First-principles data

HSE06@PBE gives Ta_i^{×} in LaLuTa2O8 (C2) (supercell of 24 atoms) a calculated largest spacing between adjacent energy levels near the Fermi level of 3.516 eV, a calculated E_gap (HOMO-LUMO) of 0.948 eV, a total spin moment ms of the cell of 1 Bohr magnetons and a max. atomic spin moment ms of 0.333 Bohr magnetons.
PBE0 predicts that O_i^{×} in LuScSi2O7 (C2) (supercell of 33 atoms) has a calculated largest spacing between adjacent energy levels near the Fermi level of 7.523 eV and a calculated E_gap (HOMO-LUMO) of 7.523 eV.
DFT (PBE) predicts that Ba substituting for Sr in SrCrO4 (P21/c) (1 in 4) has a calculated largest spacing between adjacent energy levels near the Fermi level of 2.737 eV and a calculated E_gap (HOMO-LUMO) of 2.737 eV. Measurements on undoped SrCrO4 (monazite-type, P21/c) find a band gap of 2.45 eV (optical absorption).
r2SCAN meta-GGA predicts that a neutral Mg-on-Li antisite in LiMgAs (F-43m) (48-atom cell) (remark: doubtful: the moment doesn't fit the electron count, so bands are partly filled on this k-mesh) has a calculated largest spacing between adjacent energy levels near the Fermi level of 1.697 eV and a calculated E_gap (HOMO-LUMO) of 0.000 eV.
DFT (PBE) gives Ag_Ca in CaIn2O4 (I4_1/amd) (1 in every 4 substituted) a calculated largest spacing between adjacent energy levels near the Fermi level of 1.248 eV and a calculated E_gap (HOMO-LUMO) of 0.000 eV. In the lab, undoped CaIn2O4 (orthorhombic, Pnma) shows a band gap of 3.88 eV (powder, diffuse reflectance).
HSE06 hybrid DFT gives Ga_In^{×} in In2GaAs3 (I-4m2) (supercell of 30 atoms) a calculated largest spacing between adjacent energy levels near the Fermi level of 0.680 eV and a calculated E_gap (HOMO-LUMO) of 0.680 eV.
HSE06@PBE predicts that a neutral O vacancy (next to 1 Al and 3 Ga) in monoclinic GaAlO3 (C2/m) (30-atom cell) has a calculated largest spacing between adjacent energy levels near the Fermi level of 3.605 eV and a calculated E_gap (HOMO-LUMO) of 3.605 eV. Experiment gives GaAlO3 (alloy, R-3c) a band gap of 6.45 eV (film, XPS energy-loss onset).
HSE03 gives a 2D slab of AlN a calculated largest spacing between adjacent energy levels near the Fermi level of 3.792 eV and a calculated E_gap (HOMO-LUMO) of 3.792 eV.
DFT (PBEsol) predicts that 2H-MoSe2 has a calculated largest spacing between adjacent energy levels near the Fermi level of 0.814 eV and a calculated E_gap (HOMO-LUMO) of 0.814 eV. In experiments on MoSe2 (P63/mmc), the band gap is 1.1 eV (2H, indirect).
SCAN gives calcite-type MgCO3 a calculated largest spacing between adjacent energy levels near the Fermi level of 5.749 eV and a calculated E_gap (HOMO-LUMO) of 5.749 eV.
HSE06@PBE predicts that W_Mo^{×} in ordered Mo0.5W0.5O3 (P4mm) (supercell of 32 atoms) has a calculated largest spacing between adjacent energy levels near the Fermi level of 1.885 eV and a calculated E_gap (HOMO-LUMO) of 1.885 eV.
r2SCAN meta-GGA predicts that N substituting for O (site 1 of 2) in In2O3 (Pbcn) (1 in 24) has a calculated largest spacing between adjacent energy levels near the Fermi level of 1.201 eV and a calculated E_gap (HOMO-LUMO) of 1.201 eV. Experimentally, undoped In2O3 (cubic, Ia-3) has a band gap of 2.6 eV (indirect, forbidden).
PBE0@PBE predicts that K2PtH6 (Fm-3m) has a calculated largest spacing between adjacent energy levels near the Fermi level of 5.678 eV and a calculated E_gap (HOMO-LUMO) of 5.678 eV.
DFT (PBE) predicts that V_O^{×} (next to 1 Al and 1 Nb) in Ba2AlNbO6 (P4/mmm) (supercell of 30 atoms) (remark: doubtful: the moment doesn't fit the electron count, so bands are partly filled on this k-mesh) has a calculated largest spacing between adjacent energy levels near the Fermi level of 0.910 eV and a calculated E_gap (HOMO-LUMO) of 0.000 eV.
DFT (PBE) predicts that a 2D slab of Hf2TiS6 has a calculated largest spacing between adjacent energy levels near the Fermi level of 0.717 eV and a calculated E_gap (HOMO-LUMO) of 0.717 eV.
r2SCAN meta-GGA gives a neutral Ga vacancy in Ga2Al2SnO8 (C2/m) (39-atom cell) a calculated largest spacing between adjacent energy levels near the Fermi level of 2.513 eV and a calculated E_gap (HOMO-LUMO) of 0.092 eV.
HSE06 hybrid DFT gives CdZn2O3 (P3m1) a calculated largest spacing between adjacent energy levels near the Fermi level of 1.509 eV and a calculated E_gap (HOMO-LUMO) of 1.509 eV.
r2SCAN meta-GGA gives a neutral Ti-on-Si antisite in BaTiSi3O9 (P-6c2) (28-atom cell) a calculated largest spacing between adjacent energy levels near the Fermi level of 3.728 eV and a calculated E_gap (HOMO-LUMO) of 3.728 eV.
DFT (PBEsol) gives Ge_Ga in GaAlB2N4 (R3m) (1 in every 4 substituted) a calculated largest spacing between adjacent energy levels near the Fermi level of 2.612 eV and a calculated E_gap (HOMO-LUMO) of 0.000 eV.
r2SCAN meta-GGA predicts that Ga3AlN4 (Cm) has a calculated largest spacing between adjacent energy levels near the Fermi level of 2.898 eV and a calculated E_gap (HOMO-LUMO) of 2.898 eV. In experiments on Ga3AlN4 (alloy, P63mc), the band gap is 3.95 eV (film, 106 nm, 300 K, spectroscopic ellipsometry).
r2SCAN meta-GGA gives Pt4P7Sb (R3) a calculated largest spacing between adjacent energy levels near the Fermi level of 0.863 eV and a calculated E_gap (HOMO-LUMO) of 0.863 eV.
HSEsol gives V_Pb^{×} in rock-salt PbSe (Fm-3m) (supercell of 32 atoms) a calculated largest spacing between adjacent energy levels near the Fermi level of 0.737 eV, a calculated E_gap (HOMO-LUMO) of 0.000 eV, a total spin moment ms of the cell of 2 Bohr magnetons and a max. atomic spin moment ms of 0.091 Bohr magnetons. In experiments on undoped PbSe (Fm-3m), the band gap is 0.27 eV (approximate).
WC predicts that H_i^{×} in K2TaNbO6 (P4/mmm) (supercell of 30 atoms) has a calculated largest spacing between adjacent energy levels near the Fermi level of 1.736 eV and a calculated E_gap (HOMO-LUMO) of 0.000 eV. Measurements on undoped KTa0.5Nb0.5O3 (alloy) find a band gap of 3.6 eV.
HSE06@PBE gives Li16Nb2N8O (R-3) a calculated largest spacing between adjacent energy levels near the Fermi level of 4.586 eV and a calculated E_gap (HOMO-LUMO) of 4.586 eV.
HSE03 gives O_Cl in ZrPCl (P3m1) (biaxial ε∥ = +2.4% on (0001), doping level 1/9) a calculated largest spacing between adjacent energy levels near the Fermi level of 1.970 eV, a calculated E_gap (HOMO-LUMO) of 0.000 eV and a max. atomic spin moment ms of 0.116 Bohr magnetons.
r2SCAN meta-GGA predicts that V_O^{×} (site 2 of 3) in yavapaiite-type BaSnP2O8 (supercell of 36 atoms) has a calculated largest spacing between adjacent energy levels near the Fermi level of 4.106 eV and a calculated E_gap (HOMO-LUMO) of 4.106 eV. When undoped BaSnP2O8 (C2/m) is measured, the optical gap is 3.65 eV (UV absorption edge, UV-Vis absorption).
r2SCAN meta-GGA gives ordered In0.5Al1.5O3 (R3) a calculated largest spacing between adjacent energy levels near the Fermi level of 4.484 eV and a calculated E_gap (HOMO-LUMO) of 4.484 eV.
r2SCAN meta-GGA predicts that a neutral H interstitial in Si5C4Ge (I-4) (40-atom cell) has a calculated largest spacing between adjacent energy levels near the Fermi level of 0.798 eV and a calculated E_gap (HOMO-LUMO) of 0.000 eV.
HSE06@PBE gives Ge_Si^{×} (site 1 of 2) in ordered Ge0.5Si2.5N4 (I-4) (supercell of 28 atoms) a calculated largest spacing between adjacent energy levels near the Fermi level of 4.906 eV and a calculated E_gap (HOMO-LUMO) of 4.906 eV.
HSE06@PBE gives chalcopyrite BeSiN2 a calculated largest spacing between adjacent energy levels near the Fermi level of 4.920 eV and a calculated E_gap (HOMO-LUMO) of 4.920 eV.
r2SCAN meta-GGA predicts that In_Sn in HfSn3S8 (R-3m) (1 in every 6 substituted) has a calculated largest spacing between adjacent energy levels near the Fermi level of 0.995 eV and a calculated E_gap (HOMO-LUMO) of 0.000 eV.
PBE0@PBE gives ordered Ga0.2Al0.8P (Imm2) a calculated largest spacing between adjacent energy levels near the Fermi level of 2.926 eV and a calculated E_gap (HOMO-LUMO) of 2.926 eV.